Calculated properties

compound & space group & system & functional & theoretical electronic band gap [eV] & observed \\
\hline
TiTa2Ru & Immm & - & HSE12s & 0.00 & - \\
W$_{2}$V$_{2}$Si$_{3}$Ge & Pm, No. 6 & - & hybrid DFT (HSE06) & 0.00 & - \\
lithium zirconium oxide & Cmmm, No. 65 & - & HSE12 & 5.65 & Li2ZrO3 (C2/c): smallest direct gap = 5.5 eV (powder, UV-vis diffuse reflectance) \\
WNiIrRh & I-4m2 & - & DFT (LDA) & 0.00 & - \\
RbAg$_{2}$YCl$_{6}$ & R$\bar{3}$, No. 148 & - & r²SCANh+SOC & 4.56 & - \\
Pb$_{2}$MgSnSe$_{4}$ & P2/m, No. 10 & uniaxial strain ∥ [010]: +1.5% & hybrid DFT (HSE06) & 0.23 & - \\
wolframite-type scandium orthotantalate & P2/c, No. 13 & (010) in-plane biaxial strain of +0.75% & HSE12s & 6.14 & - \\
CsK$_{2}$RbAu$_{2}$P$_{2}$ & Pm, No. 6 & - & hybrid DFT (HSE06) & 1.50 & - \\